First-principles data

At the GGA-PBE level, rock-salt HfC [Fm-3m] shows a density of states within about 0.2 eV of the Fermi level of 0.141 states/eV per atom, a shear modulus (Hill average) of 184.8 GPa, a Young's modulus (Hill average) of 441.4 GPa, an elastic constant C11 of 513.8 GPa, an elastic constant C12 of 104.3 GPa and an elastic constant C44 of 172.6 GPa. Experimentally, it has a shear modulus of 182 GPa (NaCl type, 298 K, sample density 11.94 g/cm3, not fully dense), a Young's modulus of 424 GPa (rock salt), a C11 of 500 GPa, a C12 of 114 GPa (B1 NaCl, 298 K) and a C44 of 180 GPa (B1 NaCl, 298 K).
According to r2SCAN meta-GGA, B1 ZrN has a density of states within about 0.2 eV of the Fermi level of 0.323 states/eV per atom, a mean Fermi velocity of 10.50 10⁵ m/s, a Drude plasma energy (mean over directions) of 8.926 eV and a resistivity times mean free path, ρλ (mean over directions) of 6.658 10⁻¹⁶ Ω m². Experiment gives ZrN (Fm-3m) a plasma energy of 8.07 eV (at room temperature, by spectroscopic ellipsometry, on an epitaxial film).